DFT results

PET-OMAD-S (machine-learned potential) predicts that Nb6B3C (space group Amm2) has a volume of 12 Å³/atom.

MACE-MPA-0 (machine-learned potential) gives orthorhombic Ca8Bi4SO (space group No. 65) a shear modulus (Hill average) of 27.37 GPa, a Young's modulus (Hill average) of 66.58 GPa, a highest zone-centre vibration of the computed cell of 342.4 cm⁻¹, an energy of mixing from Ca4Bi2O and Ca4Bi2S in the I4/mmm structure of -10.11 meV/atom, a Poisson's ratio (Hill average) of 0.217 and a longitudinal speed of sound in a polycrystal of 3.963 km/s.

PET-OMat-S (machine-learned potential) predicts that α-NaFeO2 (space group R-3m) (remark: not the ground state) has a volume of 11 Å³/atom. In the lab, NaFeO2 (Pna21) shows a volume of 13.60 Å³/atom (diffraction).

PW91 predicts that a sheet of Sb2Te3 (under -0.5% of biaxial strain in its plane) has an electron affinity of 3.8 eV.

PET-OMat-S (machine-learned potential) predicts that the (100) surface of In2Te5 (space group I4/m) (4.0 Å film) has a surface energy of 0.3 J/m2.

r2SCAN+D3(BJ) predicts that nitrogen incorporated on the oxygen sublattice (site 1 of 4) in orthorhombic CdSn5O6 (space group No. 25) (on 1 of 12 sublattice sites) has a substitution energy of 3.4 eV.

PBE predicts that tetragonal MoO3 (space group No. 129) (remark: doubtful) has a shear modulus (Hill average) of 58.90 GPa, a Young's modulus (Hill average) of 141.3 GPa, an elastic constant C11 of 262.0 GPa, an elastic constant C12 of 132.1 GPa, an elastic constant C13 of 46.51 GPa and an elastic constant C33 of 43.80 GPa.

PBEsol predicts that the (001) surface of Cu2GaAlO4 (space group Pnnm) (4.4 Å film) has a mean distance to the nearest neighbour of 1.816 Å, a distance between the film's outermost nuclei of 3.045 Å and a shortest distance between two atoms of 1.758 Å.

PET-OMat-S (machine-learned potential) gives a neutral Se vacancy (next to 3 Cd and 1 Mg) in MgCdSe2 (space group R3m) (28-atom cell, from the pure elements) a formation energy of 2.8 eV.

rigid-ion Morse (force field) predicts that orthorhombic SnGeSi6O16 (space group No. 69) has a shear modulus (Hill average) of 138.4 GPa, a Young's modulus (Hill average) of 358.8 GPa, a highest zone-centre vibration of the computed cell of 1013 cm⁻¹ and an energy of mixing from GeSi3O8 and SnSi3O8 in the Pmmm structure of -0.216 meV/atom.

PBE gives a (100) slab of HfO2 (with a thickness of about 9 Å) an electron affinity of 1.8 eV.

r²SCAN gives the (11-20) facet of hexagonal WO3 (space group No. 191) (slab thickness = 8.7 Å) an electron affinity of 6.1 eV. In the lab, WO3 (P21/c) shows an electron affinity of 6.4 eV.

PBEsol gives tin at a substitutional site in Ge (on 1 of 32 sublattice sites) a density of states within about 0.4 eV of the Fermi level of 0.041 states/eV per atom.

MACE-MPA-0 (machine-learned potential) gives triclinic HfZr3O8 (space group No. 1) a bulk modulus of 200 GPa.

SevenNet-0 (machine-learned potential) predicts that a neutral gallium vacancy (site 1 of 2) in hexagonal Ag3Li3Ga2 (space group No. 187) (vs. pure elements, 24 atoms/cell) has a formation energy of 0.8 eV.

MACE-MPA-0 (machine-learned potential) predicts that rhombohedral Mg3P2O8 (space group No. 166) has a formation energy of -2.6 eV/atom. Experimentally, Mg3P2O8 (P21/c) has a formation enthalpy of -3780 kJ/mol (powder, 298 K, tabulated thermochemical value).

WC predicts that the (110) facet of rutile ZnF2 (slab thickness = 6.7 Å) has an electron affinity of 4.9 eV.

PET-OMat-S (machine-learned potential) predicts that a neutral S-on-Se antisite in Cd2SSe (space group P-4m2) (32-atom cell, from the pure elements) has a formation energy of 0.0 eV.

PBE predicts that zinc incorporated on the tin sublattice in tetragonal Mg6HgSn (space group No. 123) (on 1 of 4 sublattice sites) has a substitution energy of 0.5 eV.

LDA gives monoclinic Na3Li3Cl4Br2 (space group No. 12) a calculated band gap of 4.6 eV.

PBE+D3(BJ) gives orthorhombic Mg5ZnO6 (space group No. 65) (remark: doubtful: it includes the strain energy of another functional's geometry) a formation energy of -2.5 eV/atom.

PW91 gives hexagonal SrAg5 (space group No. 191) a density of states within about 0.4 eV of the Fermi level of 0.395 states/eV per atom.

PBE predicts that bismuth incorporated on the titanium sublattice in orthorhombic TiSi2O6 (space group No. 21) (on 1 of 4 sublattice sites) has a lattice constant a of 5.189 Å, a lattice constant b of 9.610 Å, a lattice constant c of 5.899 Å, a mean distance from the doped site to its 4 nearest neighbours of 2.127 Å and a change in volume per atom of 2.205 %.

optB88-vdW predicts that a neutral Ge-on-Ca antisite (site 2 of 2) in Ca2GeO4 (space group P21/c) (28-atom cell, from the pure elements) (remark: doubtful: it includes the strain energy of another functional's geometry) has a formation energy of 5.5 eV.

HSE03 gives vanadium incorporated on the hafnium sublattice in tetragonal HfZr4O10 (space group No. 87) (on 1 of 4 sublattice sites) (remark: doubtful) a calculated widest gap near the Fermi level of 2.088 eV.

SevenNet-l3i5 (machine-learned potential) predicts that trigonal MgZn5O6 (space group No. 157) has a shear modulus (Hill average) of 40.08 GPa, a Young's modulus (Hill average) of 108.8 GPa, a highest zone-centre vibration of the computed cell of 513.9 cm⁻¹, an energy of mixing from ZnO and MgO in the P63mc structure of -3.868 meV/atom, a Poisson's ratio (Hill average) of 0.358 and a longitudinal speed of sound in a polycrystal of 6.016 km/s.

PBE gives the (11-20) facet of hexagonal ZnTe (space group No. 186) (slab thickness = 6.5 Å) an ionization potential of 5.5 eV. Experiment gives ZnTe (F-43m) an ionisation energy of 5.79 eV.

vdW-DF-C09 gives trigonal W2Mo (space group No. 164) a density of states within about 0.4 eV of the Fermi level of 0.524 states/eV per atom.

PBE+D3 gives a neutral gallium-on-indium antisite defect (site 3 of 3) in orthorhombic InGaAs2 (space group No. 38) (vs. pure elements, 32 atoms/cell) (remark: doubtful: it includes the strain energy of another functional's geometry) a formation energy of -0.2 eV.

PBEsol gives tetragonal NiCuAl2 (space group No. 123) a lattice constant a of 2.885 Å and a lattice constant c of 5.887 Å.

AM05 gives monoclinic NiCu (space group No. 12) a mean Fermi velocity of 2.321 10⁵ m/s.

PBE gives the (110) facet of orthorhombic TiVSi4 (space group No. 22) (slab thickness = 8.1 Å) a density of states within about 0.2 eV of the Fermi level of 0.665 states/eV per atom.